Simulation summary

[PBEsol] CoPtO2 in R-3m: lattice constant a = 2.8094 Å, lattice constant c = 17.7011 Å [measured: a = 2.823, c = 17.808 Å (delafossite, hexagonal setting, powder XRD)]